formula; symmetry; system; functional; remark; ionization potential [eV]; measured
ordered Sn0.25Ge0.75S0.5Se0.5; Pm, No. 6; two-dimensional crystal, 2-layer slab; rVV10; doubtful; 5.00; -
SnSi2Ge3; I-4m2; (100) surface, 4.1 Å film, hydrogen-capped; PBE; -; 4.62; -
m-hafnium oxide; -; (010) surface plane, film 7.7 angstroms in thickness; HSE06@PBE; -; 4.91; -
ordered Cd0.8Hg0.2Te; Imm2, No. 44; (100) surface plane, film 9.2 angstroms in thickness; PBE; -; 5.17; -
ordered Ge0.5Si0.5O2; P2_1/c, No. 14; (010) surface plane, film 6.6 angstroms in thickness; PBE; -; 8.47; -
rhombohedral indium oxide; -; (0001) surface plane, film 4.8 angstroms in thickness; PBEsol; -; 5.65; In2O3 (Ia-3): ionisation energy 8.15 eV
Sb2SeTe2; R3m, No. 160; two-dimensional crystal, 3-layer slab; HSEsol; doubtful; 5.59; -
AlCl2CrO2; Pmm2, No. 25; two-dimensional crystal, 1L nanosheet; rev-vdW-DF2; doubtful; 5.94; -
Si5Sn; P3m1, No. 156; (11-20) surface plane, H-terminated 4.0 Å slab; PBE; -; 5.08; -
AgCs2F6Y; Fm-3m, No. 225; (110) surface plane, film 10.0 angstroms in thickness; r²SCAN; -; 6.01; -
1T-SSeSn; -; two-dimensional crystal, 1L nanosheet; LDA; doubtful; 6.37; -
In2P2Sr; P6_3/mmc, No. 194; (11-20) surface plane, film 8.3 angstroms in thickness; rev-vdW-DF2; -; 3.84; -
germanium dioxide (GeO2); -; slab cut parallel to the (0001) plane, slab thickness of about 10 Å; LDA; -; 8.46; -
ordered Ga0.4Al0.6Sb; C2, No. 5; (100) surface plane, film 14.5 angstroms in thickness; PBE; -; 4.51; -
Pb2SSe; R-3m; (11-20) surface, 4.3 Å film; PBE; -; 4.82; -
α-magnesium chloride; -; two-dimensional crystal, 2-layer slab; PBEsol+D3; -; 8.48; -
HfO3Sn; R-3, No. 148; two-dimensional crystal, 1L nanosheet; r2SCAN+rVV10; -; 5.82; -
zirconia (ZrO2); Pca2_1, No. 29; (100) surface plane, film 10.4 angstroms in thickness; LDA; -; 7.66; -
ordered Ge0.25Si0.75; P2/m, No. 10; (001) surface plane, H-terminated 20.3 Å slab; PBE; -; 4.37; -
ordered WS1.5Te0.5; Pmn2_1, No. 31; two-dimensional crystal, 1L nanosheet; r2SCAN+D3(BJ); doubtful; 6.00; -
ordered Ga0.8Al0.2As; Imm2, No. 44; (100) surface plane, film 8.1 angstroms in thickness; HSE06@PBE; -; 5.41; -
R-niobium pentoxide; C2/m, No. 12; (100) surface plane, film 19.4 angstroms in thickness; PBE; -; 5.85; Nb2O5 (phase not stated): ionisation energy 7.79 eV
rock-salt ytterbium monosulfide; Fm-3m, No. 225; (001) surface plane, film 11.3 angstroms in thickness; r²SCAN; 4f levels left out; 5.08; -
SnGeS2; Cm; (010) surface, 5.9 Å film; HSE06@PBE; -; 4.57; -
cuprite (cuprous oxide); -; (111) surface plane, film 5.0 angstroms in thickness; PBEsol+D3; -; 5.35; ionisation energy 5.62 eV (cuprite, simple cubic, (111) face, 300 K, photoemission with 6 eV laser light)
Ge2Si3; C2/m; (001) surface, 16.0 Å film, hydrogen-capped; PBE0@PBE; -; 5.34; -
lead fluoride (PbF2); P4_12_12, No. 92; (001) surface plane, film 6.0 angstroms in thickness; HSE06@PBE; -; 7.07; -
2H-tin disulfide; P-3m1, No. 164; two-dimensional crystal, 1L nanosheet; r²SCAN; -; 7.16; SnS2 (P-3m1): ionisation energy 6.54 eV
ordered SnS0.5Te0.5; Cm, No. 8; (010) surface plane, film 4.3 angstroms in thickness; PBEsol; -; 4.79; -
AlAs3In2; Imm2, No. 44; (100) surface plane, film 4.2 angstroms in thickness; LDA; -; 5.35; -
CGe2K2S; P3m1, No. 156; (11-20) surface plane, film 3.5 angstroms in thickness; PBE+D3(BJ); -; 2.62; -
α-cristobalite silica; P4_12_12, No. 92; (001) surface plane, film 7.1 angstroms in thickness; vdW-DF-cx; -; 8.20; SiO2 (amorphous): ionisation energy 9.4 eV